| crystal | symmetry | functional | result | measured |
|---|---|---|---|---|
| BaMn2Sb2 | I4/mmm | optB88-vdW | formation energy -0.45 eV/atom | - |
| Cu2Sb-type Mn2Sb | - | rev-vdW-DF2 | volume 16.0 Å³/atom | volume 18.17 Å³/atom (diffraction) |
| hematite (Fe2O3) | - | optB88-vdW | isotropic shear modulus 73.0 GPa; isotropic Young's modulus 192 GPa; isotropic Poisson's ratio 0.317; elastic constant C11 289 GPa; elastic constant C12 135 GPa; elastic constant C13 116 GPa | shear modulus 92.8 GPa (hematite, isotropic mean value for mineral), Young's modulus 228 GPa (298 K), Poisson's ratio 0.311 (298 K), C11 355.9 GPa (single crystal, 298 K, ultrasonic) |
| chalcopyrite CdGeP2 | I-42d | AM05 | lattice constant a 5.718 Å; lattice constant c 10.855 Å | a = 5.741, c = 10.775 Å (chalcopyrite, 298 K) |